compound & symmetry & system & method & remark & result & measured \\
\hline
orthorhombic ordered Zr$_{0.5}$Ti$_{0.5}$Si & Pmn2$_{1}$ & - & GGA-PBE & - & a-axis lattice constant 3.729 Å; unit cell dimension b 6.769 Å; c 5.182 Å; ρ$_{calc}$ 4.958 g cm⁻³; mean nearest-neighbour (NN) spacing 2.546 Å; minimum distance between any two atoms 2.446 Å & - \\
A15 V$_{3}$Ge & - & - & GGA-PBEsol & - & a-axis lattice constant 4.706 Å & a = 4.78 Å (diffraction) \\
Fe2Co3PtNi2 & Pmmm & - & MACE-MPA-0 (machine-learned potential) & - & formation energy from the elements -0.08 eV/atom & - \\
FeSi-type PdAl & - & - & GGA-PBEsol & doubtful: it includes the strain energy of another functional's geometry & formation energy from the elements -0.92 eV/atom & PdAl (phase not stated): formation enthalpy = -180 kJ/mol \\
rhombohedral Sc$_{3}$GaAl$_{4}$N$_{8}$ & R$\bar{3}$m & $\mathrm{V_{N}}^{×}$ center (next to 3 Al, 1 Ga and 2 Sc), supercell of 32 atoms & GGA-PBE & - & average displacement of first-nearest-neighbor atoms away from the defect site 0.039 Å; max. displacement of host atoms 0.186 Å & - \\
α-alane (AlH$_{3}$) & - & (11$\bar{2}$0) face, 8.8 Å thick film & GGA-PBEsol & - & distance between the top and bottom atomic planes of the slab 8.704 Å; minimum distance between any two atoms 1.603 Å & - \\
rhombohedral BiFe$_{2}$AlO$_{6}$ & R3 & $\mathrm{Ti_{Fe}}$ center (site 1 of 2), 1 out of 8 & r²SCAN & doubtful: it includes the strain energy of another functional's geometry & substitution energy E$_{sub}$ -4.38 eV & - \\
Cr2CoNiSb2 & R3m & - & GGA-PBEsol & - & D(E) averaged from about 0.4 eV below to about 0.4 eV above E$_{F}$ 0.863 states/eV per atom; spin polarisation in the vicinity of the Fermi level 92.47 %; largest single-site spin moment (m$_{max}$) 2.804 Bohr magnetons & - \\